DFT results

tetragonal CaRhO<sub>2</sub>S [No. 123] by PBE -> density ρ 4.522 g/cc, mean NN distance 2.225 angstrom, unit-cell parameter a 3.922 angstrom, cell length c 4.942 angstrom, mean distance d<sub>avg</sub> of the 4 nearest atoms from the Rh site 1.961 angstrom
rhombohedral intermetallic Mo<sub>6</sub>Cu<sub>7</sub> [No. 166], +3% biaxial strain in the (0001) plane by PBE -> calculated band gap 0.00 eV
monoclinic yttrium copper selenide YCuSe<sub>2</sub> [No. 14], -3% biaxial strain in the (100) plane by PBEsol -> unit-cell parameter a 6.672 angstrom, b-axis length 7.008 angstrom, cell length c 6.768 angstrom, density ρ 6.548 g/cc, mean NN distance 2.499 angstrom, minimum first-shell distance around Se 2.393 angstrom; vs measured: unstrained YCuSe2 (trigonal, P-3): density 5.57 g/cm³ (X-ray)
LiH [Fm-3m] by r²SCAN -> volume 7.9 Å³/atom; vs measured: volume 8.16 Å³/atom (diffraction)
cubic nickel silicide NiSi<sub>2</sub> [No. 225], -1.5% biaxial strain in the (111) plane by vdW-DF-C09 -> N(E<sub>F</sub>) 0.294 states/eV per atom, average Fermi velocity 6.447 10⁵ m/s, E<sub>strain</sub> 4.782 meV per atom, average of the two in-plane principal stresses (tension taken as positive) -4.114 GPa
monoclinic ordered Sn<sub>0.5625</sub>Si<sub>0.4375</sub> [No. 6] by PBEsol -> mean distance d<sub>avg</sub> of the 4 nearest atoms from the Sn site 2.701 angstrom
monoclinic ordered SnS<sub>0.25</sub>Se<sub>0.75</sub> [No. 6] by r2SCAN+rVV10 -> electron effective mass m* 0.27 m₀
LaScTa2Se8 [Cm] by MACE-MPA-0 (machine-learned potential) -> wavenumber of the lowest-lying optical phonon at the Brillouin zone centre (negative if imaginary) 27.62 cm⁻¹